Simulation summary

compound & symmetry & functional & r2SCAN electron-phonon coupling strength & experiment \\
\hline
C15 CaPt$_2$ & Fd$\bar{3}$m, #227 & linear response in r²SCAN & 0.50 & - \\
Ga$_7$Pt$_3$ & Im$\bar{3}$m, #229 & linear response in r²SCAN & 0.35 & - \\
CoErTh & P2$_1$/m, #11 & linear response in r²SCAN & 0.45 & - \\
MoRu$_3$Y$_2$ & P6$_3$/mmc, #194 & linear response in r²SCAN & 0.71 & - \\
BaHg & Pm$\bar{3}$m, #221 & linear response in r²SCAN & 0.48 & - \\
In$_3$Nd$_2$Zn$_2$ & Cmcm, #63 & linear response in r²SCAN & 0.34 & - \\
L12 InZr$_3$ & - & linear response in r²SCAN & 0.43 & - \\
BaGe$_2$Pd & Pmmn, #59 & linear response in r²SCAN & 0.38 & - \\
HfN$_2$Zr & R$\bar{3}$m, #166 & linear response in r²SCAN & 0.87 & - \\
AuYZn$_{11}$ & C2/m, #12 & linear response in r²SCAN & 0.45 & - \\
Ti4CO & I-4m2 & linear response in r²SCAN & 0.51 & - \\
LaMgNi2Ge2 & P-3m1 & linear response in r²SCAN & 1.08 & - \\
Ga$_2$S$_4$Sc & R$\bar{3}$m, #166 & linear response in r²SCAN & 0.56 & - \\
Cu$_3$GaZn$_4$ & P$\bar{6}$m2, #187 & linear response in r²SCAN & 0.28 & - \\
AuPb$_3$ & I$\bar{4}$2m, #121 & linear response in r²SCAN & 1.33 & - \\
BaPb$_6$Sn$_2$ & P4/mmm, #123 & linear response in r²SCAN & 0.95 & - \\
Ni$_3$PtSi$_4$ & P2$_1$/m, #11 & linear response in r²SCAN & 0.29 & - \\
Bi$_3$Te$_4$ & R$\bar{3}$m, #166 & linear response in r²SCAN & 1.33 & - \\
Ta2NbC3 & Immm & linear response in r²SCAN & 0.89 & - \\
Ni$_2$Sc$_5$ & C2/c, #15 & linear response in r²SCAN & 0.69 & - \\
AsCNb$_2$ MAX phase & P6$_3$/mmc, #194 & linear response in r²SCAN & 0.44 & - \\
BN$_3$Zr$_4$ & Pm$\bar{3}$m, #221 & linear response in r²SCAN & 0.61 & - \\
P$_2$Pd$_2$Sr & I4/mmm, #139 & linear response in r²SCAN & 0.52 & electron–phonon coupling constant = 0.42 (single crystal, by McMillan's formula) \\
rock-salt SnAs & Fm-3m & linear response in r²SCAN & 0.55 & electron–phonon coupling constant = 0.66 (single crystal, by McMillan's formula, inverted McMillan equation from Tc and calorimetric Debye temperature) \\